DFT results

formula & space group & system & theory & remark & result & observed \\
\hline
AlBP2 & P3m1 & +1% biaxial strain in the (11-20) plane, other dimensions held & LDA & doubtful: the gap is so narrow that the bands may be inverted & hole mass (harmonic mean over directions) 0.402 m_e & - \\
rocksalt NaI & - & - & GGA-PBE & - & hole mass (harmonic mean over directions) 0.814 m_e; shear modulus (Hill average) 8.33 GPa; Young's modulus (Hill average) 21.11 GPa; elastic constant C11 29.57 GPa; elastic constant C12 7.92 GPa & shear modulus = 8.56 GPa (rock salt, single crystal, 298 K, Hill average of single-crystal constants, ultrasonic pulse), Young's modulus = 22 GPa, C11 = 29.31 GPa (single crystal, 293 K, ultrasonic), C12 = 9.12 GPa (300 K) \\
AlBPSb & P3m1 & - & PBEsol+SOC & - & hole mass (harmonic mean over directions) 0.266 m_e & - \\
Zn2SeTe & P-4m2 & +3% uniaxial strain along [001], other dimensions held & r²SCAN+rVV10 & - & hole mass (harmonic mean over directions) 0.238 m_e & - \\
zincblende ZnS & F$\bar{4}$3m, cubic & pressurized to 12 GPa & PBEsol+D3 & - & hole mass (harmonic mean over directions) 0.369 m_e & ZnS (zincblende, F-43m) at ambient pressure: hole mass = 0.59 m_e (300 K) \\
rhombohedral NaN$_{3}$ & - & under uniaxial strain of +3% in the [11$\bar{2}$0] direction & PBEsol+D3(BJ) & doubtful: the cells may differ in a second way, such as a distortion that only some of them made, so their differences needn't come from the stated change & hole mass (harmonic mean over directions) 2.507 m_e & - \\
AlH3 & R-3c & at 20 GPa & GLLB-SC & - & hole mass (harmonic mean over directions) 0.691 m_e & - \\
Cu$_{2}$InGaO$_{4}$ & R$\bar{3}$m, rhombohedral & - & GGA-PBEsol & doubtful & hole mass (harmonic mean over directions) 2.697 m_e & - \\
zinc-blende BP & F-43m & -4.5% biaxial strain in the (111) plane, other dimensions held & PBEsol+D3(BJ) & - & hole mass (harmonic mean over directions) 0.280 m_e; energy relative to the unstrained cell 76.28 meV/atom; mean in-plane stress, positive in tension -26.23 GPa & - \\
Rb$_{3}$TaO$_{8}$ & I$\bar{4}$2m, tetragonal & - & r²SCAN & doubtful & hole mass (harmonic mean over directions) 4.446 m_e & - \\
Sr$_{2}$ZnP$_{2}$ & I4/mmm, tetragonal & - & r²SCAN & - & hole mass (harmonic mean over directions) 0.451 m_e & - \\
CsNaS & P4/nmm, tetragonal & pressurized to 1 GPa & r²SCAN & - & hole mass (harmonic mean over directions) 1.284 m_e & - \\
3R-AgInO$_{2}$ & - & under biaxial strain of -0.5% in the (0001) plane & GGA-PBEsol & doubtful: the gap is so narrow that the bands may be inverted & hole mass (harmonic mean over directions) 0.835 m_e & - \\
ZrSiC2 & P3m1 & - & GGA-PBEsol & doubtful & hole mass (harmonic mean over directions) 0.394 m_e & - \\
marcasite-type RuP$_{2}$ & Pnnm, orthorhombic & - & WC & doubtful & hole mass (harmonic mean over directions) 0.257 m_e & - \\
rocksalt CaS & Fm$\bar{3}$m, cubic & uniaxial strain ∥ [001]: +2.4%, transverse dimensions constant & PBE+D3(BJ) & - & hole mass (harmonic mean over directions) 0.497 m_e; energy relative to the unstrained cell 5.226 meV/atom; uniaxial stress, positive in tension 2.972 GPa & - \\
ZnSiN$_{2}$ & P3m1, trigonal & under biaxial strain of +1% in the (10$\bar{1}$0) plane & GLLB-SC & - & hole mass (harmonic mean over directions) 0.803 m_e & - \\
antifluorite Rb2Se & Fm-3m & -1.5% biaxial strain in the (001) plane & revTPSS & doubtful & hole mass (harmonic mean over directions) 2.554 m_e & - \\
zinc-blende AlAs & F-43m & -0.8% biaxial strain in the (111) plane & GGA-PBEsol & - & hole mass (harmonic mean over directions) 0.237 m_e; energy relative to the unstrained cell 1.480 meV/atom; mean in-plane stress, positive in tension -1.293 GPa & - \\
zinc-blende AlP & F-43m & +1.6% uniaxial strain along [001] & LDA & - & hole mass (harmonic mean over directions) 0.345 m_e; energy relative to the unstrained cell 1.369 meV/atom; uniaxial stress, positive in tension 1.425 GPa & - \\
cubic InP & F$\bar{4}$3m, cubic & - & mBJ & - & hole mass (harmonic mean over directions) 0.245 m_e & hole mass = 0.6 m_e (zincblende) \\
ZnTe & F$\bar{4}$3m, cubic & pressurized to 1.5 GPa & LDA & - & hole mass (harmonic mean over directions) 0.190 m_e & ZnTe (F-43m) at ambient pressure: hole mass = 0.68 m_e \\
Cd2BeSe3 & I-4m2 & - & LDA & - & hole mass (harmonic mean over directions) 0.222 m_e; shear modulus (Hill average) 22.79 GPa; Young's modulus (Hill average) 61.23 GPa; elastic constant C11 97.53 GPa; elastic constant C12 36.11 GPa & - \\
ZB GaAs & - & - & GGA-PBEsol & - & hole mass (harmonic mean over directions) 0.060 m_e & hole mass = 0.45 m_e (valence band mass) \\